Simulation summary

Compound; Symmetry; System; lab value; Functional; Remark; Result
chalcopyrite SnMgSb₂; -; -; -; HSE06; -; formation energy -0.21 eV/atom
Zr₄TeO₁₁; No. 2; -; -; HSE06; -; volume 14.9 Å³/atom
InCa₂S₃(101̄3) slab; No. 164; -; -; r2SCAN+rVV10; -; work function 4.01 eV
AlHf₃LiC₄(0001) slab; No. 160; -; -; r²SCAN; -; surface energy 1.73 J/m2
AlZnCu₄; No. 38; -; -; r²SCAN; -; "density 7.87 g/cm³; energy above competing phases 18 meV/atom; cohesive energy 3.59 eV/atom; states at Fermi level 0.28 per eV per atom"
AlAuLi₂As₂(210) slab; No. 33; -; -; r²SCAN; perhaps lowered by a distortion; surface energy 0.55 J/m2
ilmenite-type LiNbO3; R-3; -; LiNbO3 (R3c): static permittivity 28 (single crystal, 298 K, component along modulating field); r2SCANh; -; static dielectric constant 21.2
NbTiO₄(102) slab; No. 119; -; -; r²SCAN; -; surface energy 0.99 J/m2
cubic BaSnO3; Pm-3m; -; band gap 3.1 eV (perovskite), smallest direct gap 3.5 eV (single crystal, onset of direct absorption, approximate, ellipsometry); QSGW with the vertex; -; "band gap by QSGW with the vertex 3.82 eV; least direct gap by QSGW with the vertex 4.22 eV"
AlB₂; No. 191; -; -; GGA-PBEsol; -; magnetic moment 0.00 μB/atom
SnInO₂; No. 107; -; -; r2SCAN, from the optical spectrum; -; plasma energy of the free electrons 3.03 eV
HgSiF₆; No. 225; -; -; r²SCAN; -; magnetic moment 0.00 μB/atom
Sn₃PbSe₄; No. 11; -; -; r2SCAN+rVV10; -; "shear modulus 18 GPa; Young's modulus 46 GPa"
GeSe₂S₈O₁₈F₆; No. 2; -; -; r2SCAN+D4; -; "density 2.72 g/cm³; energy above competing phases -5 meV/atom"
B-Nb₂O₅; -; -; "density 5.29 g/cm³ (B, X-ray); Nb2O5 (phase not stated): cohesive energy 6.85 eV per atom (atomization enthalpy at 298 K, from measured heats, thermochemical cycle)"; r²SCAN; -; "density 5.22 g/cm³; energy above competing phases -75 meV/atom; cohesive energy 6.76 eV/atom"
Be₂Ir₂Ba; No. 70; -; -; r²SCAN; -; magnetic moment 0.00 μB/atom
Rb2LiSb; P63/mmc; temperature: 600, bands: hse06, carriers: holes, doping: 19; -; AMSET without the carriers' screening of phonons (r2SCAN's bands fitted to HSE06's, without spin-orbit coupling); -; "mobility of holes at 600 K by AMSET 3 cm²/(V s); mobility of holes at 600 K by AMSET along the second-best axis 4 cm²/(V s); share of polar phonons in the pure crystal's scattering of holes at 600 K 95 %; rate at which polar phonons scatter holes in the pure crystal at 600 K 388.3 per ps; mobility with 10¹⁹ holes per cm³ at 600 K by AMSET 3 cm²/(V s); conductivity with 10¹⁹ holes per cm³ at 600 K by AMSET 4 S/cm"
MgGaSbSe; Pmm2; -; -; r2SCAN+rVV10; -; "shear modulus 23 GPa; Young's modulus 61 GPa"
TaCrO₄; No. 13; -; -; r2SCAN+U; -; "density 7.69 g/cm³; energy above competing phases -26 meV/atom"
BeAlCrSe4; Imma; -; -; r²SCAN; -; formation energy -0.90 eV/atom
baddeleyite-type TiO₂; -; -; TiO2 (anatase, I41/amd): band gap 3.2 eV; G0W0 with the Bethe-Salpeter equation (from r2SCAN); -; "computed optical gap by G0W0 and the Bethe-Salpeter equation 3.53 eV; energy of the lowest direct exciton by G0W0 and the Bethe-Salpeter equation 3.58 eV; computed binding energy of the exciton that the optical gap counts 0.36 eV"
Fe₂MnO₅; No. 9; -; -; r2SCAN+U; -; "density 5.08 g/cm³; energy above competing phases 27 meV/atom"
ScB12; Fm-3m; -; -; r²SCAN; -; formation energy -0.23 eV/atom
TlSbS₂; No. 15; -; -; r²SCAN; -; magnetic moment 0.00 μB/atom
GeSi₂O₆; No. 19; -; -; r²SCAN; -; "electrons' distance to the next band at their edge 0.16 eV; holes' least distance to the next band, among the states near their edge 0.00 eV; hole mass in the lightest direction 2.71 mₑ; distance from the holes' edge to the other spin's 0.00 eV; holes' distance to the next band at their edge 0.00 eV"
alpha-Al2O3; R-3c; temperature: 300, grain: 20; thermal conductivity 35 W/(m K) (α, ceramic, 273 K); Boltzmann equation in r2SCAN; -; "mean lattice thermal conductivity at 300 K by the Boltzmann equation in r2SCAN 36.44 W/(m K); lattice thermal conductivity in its worst direction at 300 K by the Boltzmann equation in r2SCAN 35.30 W/(m K); ratio of the best direction's lattice thermal conductivity to the worst's at 300 K by the Boltzmann equation in r2SCAN 1.10; mean width of the phonons, as a share of their frequency, at 300 K by the Boltzmann equation in r2SCAN 0.72 %; share of the lattice thermal conductivity that is tunnelling between modes at 300 K by the Boltzmann equation in r2SCAN 1.68 %; mean lattice thermal conductivity in r2SCAN at 300 K in grains of 20 nm 12.8 W/(m K)"
NaAlC₂N₄; No. 62; -; -; r2SCAN+rVV10; -; "density 2.18 g/cm³; energy above competing phases 68 meV/atom; cohesive energy 5.52 eV/atom"
Zn₂HgSe₃; No. 44; -; -; r2SCAN+rVV10; -; bulk modulus 63 GPa
MgRb₂GeTe₄; No. 15; -; -; HSE06; -; "computed least direct gap 1.32 eV; computed band gap with spin-orbit coupling 1.23 eV"
V5SbO15; P4/n; -; -; r2SCAN+rVV10; -; magnetic moment 0.00 μB/atom
Sc₇Au₈YS₁₆; No. 6; gap: HSE06, wavelength: 589, thickness: 500; -; an independent-particle absorption spectrum (r2SCAN, shifted to HSE06's gap); -; "computed height of the onset of absorption above the band gap 0.27 eV; refractive index at 589 nm 3.05; birefringence at 589 nm 0.402"
NiCl₂O₆; No. 4; -; -; r2SCAN+U; -; formation energy -0.28 eV/atom